Computed values

* Ge<sub>2</sub>Si (space group I4<sub>1</sub>/amd, tetragonal), (110) in-plane biaxial strain of +2%, no out-of-plane cell relaxation: sX-LDA theoretical band gap 0.54 eV
* AlIn<sub>3</sub>N<sub>3</sub>P (space group P3m1, trigonal): DFT (PBEsol) density of states within about 0.2 eV of the Fermi level 0.114 states/eV per atom
* GeMnSnTe<sub>4</sub> (space group Cm, monoclinic): DFT (PBEsol) volume 27.4 Å³ per atom
* ordered ZnSe<sub>0.5</sub>Te<sub>0.5</sub> (space group P-4m2, tetragonal), +1% uniaxial strain parallel to [001]: Stillinger-Weber (force field) energy relative to the unstrained cell 0.507 meV/atom, uniaxial stress, positive in tension 0.634 GPa
* CaLa<sub>2</sub>Zn (space group P4/mmm, tetragonal): DFT-LDA (remark: doubtful: it includes the strain energy of another functional's geometry) formation energy -0.10 eV per atom
* chalcopyrite CuAlS2 (space group I-42d): DFT-LDA theoretical band gap 1.81 eV [measured: band gap 3.49 eV (chalcopyrite, 300 K, direct, electroreflectance)]
* F<sub>6</sub>SSr (space group C2, monoclinic): WC mean electron effective mass 2.72 electron masses
* Ti3Rh3Ni2B (space group P-62m): vdW-DF2 theoretical band gap 0.00 eV
* Ti4IrAg (space group P4/mmm): r2SCAN meta-GGA volume 16.3 Å³ per atom
* BFe (space group Pnma, orthorhombic), in the VB lattice: DFT (PBEsol) net magnetic moment 0.77 μB per atom [measured: BFe (Pnma): net moment 0.55 μB/atom (from magnetic isotherms, on a polycrystal)]
* ClF<sub>2</sub>Li<sub>3</sub> (space group P-3m1, trigonal): DFT (PBEsol) elastic constant C33 99.21 GPa, elastic constant C44 30.34 GPa, Poisson's ratio (Hill average) 0.287, longitudinal speed of sound in a polycrystal 6.051 km/s, transverse speed of sound in a polycrystal 3.305 km/s, elastic Debye temperature 497.5 K
* In<sub>2</sub>SbScTe<sub>6</sub> (space group Pm, monoclinic): r2SCAN+rVV10 formation energy -0.58 eV per atom
* GaInN<sub>6</sub>Sc<sub>4</sub> (space group P3m1, trigonal): DD-r2SCANH theoretical band gap 1.54 eV
* HgO<sub>2</sub>Rb<sub>2</sub> (space group I4/mmm, tetragonal): HSE06@PBE theoretical smallest direct gap 3.699 eV
* ordered AlSe<sub>0.5</sub>S<sub>0.5</sub> (space group R3m, rhombohedral): PET-OMAD-S (machine-learned potential) elastic constant C44 8.81 GPa, Poisson's ratio (Hill average) 0.191, longitudinal speed of sound in a polycrystal 3.529 km/s, transverse speed of sound in a polycrystal 2.181 km/s, elastic Debye temperature 266.0 K
* Si-III, +1.5% uniaxial strain parallel to [001]: MACE-MPA-0 (machine-learned potential) energy relative to the unstrained cell 1.465 meV/atom, uniaxial stress, positive in tension 1.697 GPa
* MgSSeZn (space group Pmm2, orthorhombic), (001) in-plane biaxial strain of +2%, no out-of-plane cell relaxation: LAK theoretical band gap 2.84 eV
* GaInNa<sub>2</sub>Te<sub>4</sub> (space group I-42m, tetragonal): DFT (PBEsol) formation energy -0.49 eV per atom
* AsIn<sub>6</sub>P<sub>3</sub>Sb<sub>2</sub> (space group P3m1, trigonal), -0.5% uniaxial strain parallel to [1-100]: HISS theoretical band gap 0.34 eV
* alpha-B<sub>6</sub>O, under an applied pressure of 4 GPa: r2SCAN meta-GGA lowest optical phonon at the zone centre (negative if imaginary) 387.2 cm⁻¹, mean lattice thermal conductivity at 300 K 268.4 W/(m K), lattice thermal conductivity across the c axis at 300 K 294.8 W/(m K), lattice thermal conductivity along the c axis at 300 K 215.8 W/(m K), mean lattice thermal conductivity at 300 K with a single isotope of each element 310.0 W/(m K)
* Tl2Al2SeTe3 (space group P3m1): optB86b-vdW (remark: doubtful: it includes the strain energy of another functional's geometry) formation energy -0.21 eV per atom
* MgTiRhAl (space group F-43m): PET-OMAD-S+D3(BJ) (machine-learned potential) bulk modulus 142 GPa
* Ba2SrNa (space group F-43m), on the lattice of Ba2SrCa: DFT (PBEsol) (remark: doubtful) mean Fermi velocity 2.485 10⁵ m/s
* CaLaSeTe (space group R3m, rhombohedral): r2SCAN meta-GGA resistivity times mean free path, ρλ (in the basal plane) 20.43 10⁻¹⁶ Ω m², resistivity times mean free path, ρλ (along c) 29.50 10⁻¹⁶ Ω m²